cubic MnCo<sub>3</sub>(111) surface [Pm-3m], 3.9 Å film; optB86b-vdW (remark: doubtful: it includes the strain energy of another functional's geometry); surface energy σ: 2.8 J/m^2
rock-salt NaBr [Fm-3m], (110) surface, 8.5 Å film; DFT-PBE; conduction band minimum below the vacuum level: 2.4 eV; vs measured: NaBr (Fm-3m): electron affinity = 0.4 eV (experimental parameter quoted from the review by Poole et al.)
orthorhombic In<sub>6</sub>AlGaP<sub>2</sub>Sb<sub>6</sub> [Imm2]; PET-MAD-S 1.6+D3(BJ) (machine-learned potential); polycrystalline longitudinal sound velocity: 3.885 km s⁻¹; polycrystalline shear wave velocity: 2.069 km s⁻¹; Debye temperature (elastic): 220.2 K
orthorhombic BiSc<sub>2</sub>N<sub>3</sub>(010) surface [Immm], 9.6 Å film; GLLB-SC; theoretical direct gap E<sub>g</sub>,dir: 3.231 eV
monoclinic GaAl<sub>2</sub>N<sub>2</sub>As(100) surface [P2<sub>1</sub>], 15.5 Å film; DFT-PBE; surface energy σ: 0.8 J/m^2
SnSi5Ge5C [Pm]; GFN1-xTB (tight binding); volume per atom: 21 Å³ per atom
orthorhombic GeS [Pnma], freestanding sheet, 4 layers; rev-vdW-DF2; average nearest-neighbour interatomic distance: 2.443 Å; distance between the outermost atomic planes: 18.40 Å; mean layer spacing: 5.260 Å
monoclinic ZrTiSi<sub>4</sub>(110) surface [C2/m], 3.5 Å film; DFT-PBE (remark: doubtful: it includes the strain energy of another functional's geometry); surface energy σ: 1.9 J/m^2
HfZrAl6 [I4mm]; PET-OMAD-S (machine-learned potential); formation enthalpy: -0.4 eV/atom
orthorhombic Ta<sub>2</sub>O<sub>5</sub>(100) surface [Cmmm], 3.9 Å film; MACE-MPA-0 (machine-learned potential); surface energy σ: 0.5 J/m^2
trigonal Zr<sub>3</sub>CN<sub>2</sub> [P-3m1], neutral vacant nitrogen site, 24-atom cell; DFT-PBE; electronic DOS in a window of about ±0.4 eV centered on the Fermi energy: 0.291 states/eV per atom
epsilon-TiO, lead atom occupying a titanium lattice site (6-fold site), 11.1% Pb; rev-vdW-DF2; electronic DOS in a window of about ±0.4 eV centered on the Fermi energy: 0.248 states/eV per atom
wurtzite SiC, phosphorus atom occupying a silicon lattice site, 1 in 18; DFT-PBE (remark: doubtful: it includes the strain energy of another functional's geometry); substitutional energy: 2.5 eV
NaTl-type LiZn [Fd-3m], (111) surface, 14.0 Å film; DFT (LDA); workfunction: 4.3 eV
K2NiF4-type Ba<sub>2</sub>ZrO<sub>4</sub>(001) surface, 20.2 Å film; HSE06@PBE; ionization energy: 5.0 eV
orthorhombic Ta<sub>2</sub>VMn<sub>3</sub>Sn<sub>2</sub> [Amm2]; DFT-PBEsol; electronic DOS in a window of about ±0.4 eV centered on the Fermi energy: 0.940 states/eV per atom; spin polarisation near the Fermi level: -1.80 %; maximum atom-resolved spin moment: 1.882 Bohr magnetons; enthalpy of mixing ΔH<sub>mix</sub> from the P-6m2 end members V<sub>3</sub>Mn<sub>3</sub>Sn<sub>2</sub> and Ta<sub>3</sub>Mn<sub>3</sub>Sn<sub>2</sub>: 11.56 meV atom⁻¹
cubic YHo<sub>3</sub>N<sub>4</sub> [Pm-3m]; DFT-PBEsol; volume per atom: 14 Å³ per atom
MgZn3Se4 [Pm-3m]; DFT-PBE; crystal density: 5.634 g/cm3; average nearest-neighbour interatomic distance: 2.704 Å; lattice parameter a: 5.407 Å; average bond length from Mg to its 6 closest atoms: 2.704 Å; average bond length from Zn to its 6 closest atoms: 2.704 Å
monoclinic LiNbO<sub>3</sub>(001) surface [C2/c], 19.6 Å film; DFT-r2SCAN; conduction band minimum below the vacuum level: 3.3 eV; vs measured: LiNbO3 (R3c): electron affinity = 1.5 eV
trigonal In<sub>2</sub>AlPAs<sub>2</sub> [P3m1], neutral vacant arsenic site (next to 1 Al and 3 In), 24-atom cell; AM05 (remark: doubtful: the moment doesn't fit the electron count, so bands are partly filled on this k-mesh); theoretical maximum bandgap in the neighbourhood of the Fermi energy: 0.229 eV; theoretical energy of the lowest unoccupied state relative to the highest occupied state: 0.000 eV
monoclinic FeNi<sub>4</sub>(100) surface [C2/m], 10.8 Å film; DFT-PBE; electronic DOS in a window of about ±0.2 eV centered on the Fermi energy: 1.341 states/eV per atom; spin polarisation near the Fermi level: -75.61 %; maximum atom-resolved spin moment: 2.817 Bohr magnetons
rhombohedral Ga<sub>2</sub>Se<sub>2</sub>Te [R-3m]; rev-vdW-DF2; electronic DOS in a window of about ±0.2 eV centered on the Fermi energy: 0.302 states/eV per atom
tetragonal WGeSi(110) surface [I4mm], 9.3 Å film; DFT-PBE; electronic DOS in a window of about ±0.2 eV centered on the Fermi energy: 0.597 states/eV per atom
monoclinic Ge<sub>3</sub>Si<sub>3</sub>N<sub>8</sub> [Cc]; DFT-PBE; formation enthalpy: -0.5 eV/atom
Sb2Cl3I3 [P31m], sheet, 1 layer; rSCAN (remark: doubtful); conduction band minimum below the vacuum level: 4.5 eV
orthorhombic MnCoF<sub>4</sub> [Cmm2]; LAK (remark: doubtful); theoretical maximum bandgap in the neighbourhood of the Fermi energy: 2.042 eV
L12 LaTl<sub>3</sub>(111) surface [Pm-3m], 5.5 Å film; PW91 (remark: doubtful: it includes the strain energy of another functional's geometry); surface energy σ: 0.6 J/m^2
orthorhombic Al<sub>5</sub>P<sub>3</sub>As<sub>2</sub>(100) surface [Imm2], 7.9 Å film; RPBE; theoretical direct gap E<sub>g</sub>,dir: 1.394 eV
monoclinic ZrO<sub>2</sub>(001) surface, 8.0 Å film; DFT (LDA) (remark: doubtful: the cells may differ in a second way, such as a distortion that only some of them made, so their differences needn't come from the stated change); ionization energy: 7.5 eV
Sb2SeSTe [#10], atomically thin sheet, 3 layers; PBE+D3(BJ); average nearest-neighbour interatomic distance: 2.792 Å; distance between the outermost atomic planes: 26.30 Å; mean layer spacing: 9.529 Å
M'-type YTaO<sub>4</sub>, neutral vacant oxygen site (4-fold site), 24-atom cell; DFT-PBEsol; maximum host-atom displacement Δr<sub>max</sub>: 0.108 Å
rhombohedral FeNiTi<sub>2</sub>O<sub>6</sub> [R3]; CHGNet 0.3.0 (machine-learned potential); elastic tensor component C<sub>44</sub>: 38.17 GPa; Poisson's ratio from the Hill-averaged bulk and shear moduli: 0.352; polycrystalline longitudinal sound velocity: 6.356 km s⁻¹; polycrystalline shear wave velocity: 3.040 km s⁻¹; Debye temperature (elastic): 463.2 K